| Formula | Space group | System | observed | Theory | Remark | Result |
|---|---|---|---|---|---|---|
| monoclinic ordered Ge0.25Si0.75O2 | C2, monoclinic | - | - | DFT (PBE) | - | shortest distance from Ge to its first shell of neighbours 1.753 Å; longest distance from Ge to its first shell of neighbours 1.756 Å |
| hexagonal NbCrSi | P-62m, hexagonal | - | - | r2SCAN+rVV10 | - | density of states within about 0.2 eV of the Fermi level 0.496 states/eV per atom |
| rhombohedral Sn3PtS7Se | R3m, rhombohedral | [0001] axis strained uniaxially by +1% | - | HSE06@PBE | - | calculated band gap 1.52 eV |
| monoclinic SnGeSi10 | Cm, monoclinic | +0.75% shear deformation between [001] and [010] | - | DFT (PBE) | - | energy relative to the unstrained cell 0.220 meV/atom; shear stress 0.433 GPa |
| ordered In0.5Ga0.5Se | - | 2D sheet, -0.75% equibiaxial in-plane strain | - | DFT (PBEsol) | - | calculated band gap 1.73 eV |
| tetragonal YNbO4 (yttrium niobate) | P-4m2, tetragonal | - | - | DFT (PBEsol) | doubtful | mean electron effective mass 0.62 m_e |
| GaZr | P-6m2 | on the lattice of HfZr | - | PET-MAD-S 1.6 (machine-learned potential) | - | lowest optical phonon at the zone centre (negative if imaginary) 82.06 cm⁻¹ |
| monoclinic CdZnW2O8 | P2, monoclinic | [010] axis strained uniaxially by +2% | - | CHGNet 0.3.0 (machine-learned potential) | - | volume 12.5 Å³/atom |
| orthorhombic In3PAs2 | Pmm2, orthorhombic | biaxial ε_∥ = -1%, (001) plane | - | r2SCAN meta-GGA | without LO-TO splitting | highest zone-center phonon frequency 325 cm-1 |
| hexagonal Ta2NbC3 | P-6, hexagonal | - | - | PET-OMat-S (machine-learned potential) | - | volume 12.3 Å³/atom |
| cubic Li2O (lithium oxide) | Pn-3m, cubic | - | Li2O (Fm-3m): volume 8.22 Å³/atom (diffraction) | r2SCAN+rVV10 | - | volume 11.8 Å³/atom |
| α-iron(III) fluoride | - | +3.38% shear deformation between [11-20] and [1-100] | - | PBEsol+U | - | net magnetic moment 0.00 μB/atom |
| tetragonal AlInB2Sb4 | P-4m2, tetragonal | biaxial ε_∥ = +2%, (110) plane | - | revPBE | - | density of states within about 0.4 eV of the Fermi level 0.123 states/eV per atom |
| CuPt-ordered GaP0.5As0.5 | - | constrained to the Al2PAs lattice | - | DFT (PBEsol) | without LO-TO splitting | highest zone-center phonon frequency 344 cm-1 |
| tetragonal PbGeHf2O6 | P4/mmm, tetragonal | - | - | DFT (PBE) | doubtful | mean electron effective mass 0.28 m_e |
| trigonal Sn3N4 (tin nitride) | P31c, trigonal | - | - | DFT (PBE) | - | lowest optical phonon at the zone centre (negative if imaginary) 65.27 cm⁻¹ |
| tetragonal GeSi2 | I-4m2, tetragonal | - | - | GW (G0W0@PBE) | - | calculated smallest direct gap 1.079 eV |
| hexagonal Au2MgInSn | P-6m2, hexagonal | - | - | SCAN | doubtful: it includes the strain energy of another functional's geometry | formation energy -0.49 eV/atom |
| cubic Ti3Ni5 | Im-3m, cubic | - | - | PW91 | - | density of states within about 0.2 eV of the Fermi level 1.163 states/eV per atom |
| ReNbS2Te2 | - | 2D sheet, +1.2% equibiaxial in-plane strain | - | DFT (PBE) | - | calculated smallest direct gap 1.175 eV |
| rhombohedral InB3N2As2 | R3m, rhombohedral | at p = 8 GPa | - | DFT (PBEsol) | - | lattice constant a 3.202 Å; lattice constant c 31.57 Å; density 5.777 g/cm³; mean distance to the nearest neighbour 1.748 Å; shortest distance from As to its first shell of neighbours 1.980 Å; longest distance from As to its first shell of neighbours 2.023 Å |
| tetragonal BaSrHf2O6 | P4/mmm, tetragonal | biaxial ε_∥ = -0.5%, (001) plane | - | DFT (PBEsol) | - | energy relative to the unstrained cell 1.023 meV/atom; mean in-plane stress, positive in tension -2.057 GPa |
| monoclinic HgCu4S3Se2 | Cm, monoclinic | - | - | MACE-MPA-0 (machine-learned potential) | - | volume 20.6 Å³/atom |
| VMoSeTe3 | - | 2D sheet | - | WC | - | net magnetic moment 0.16 μB/atom |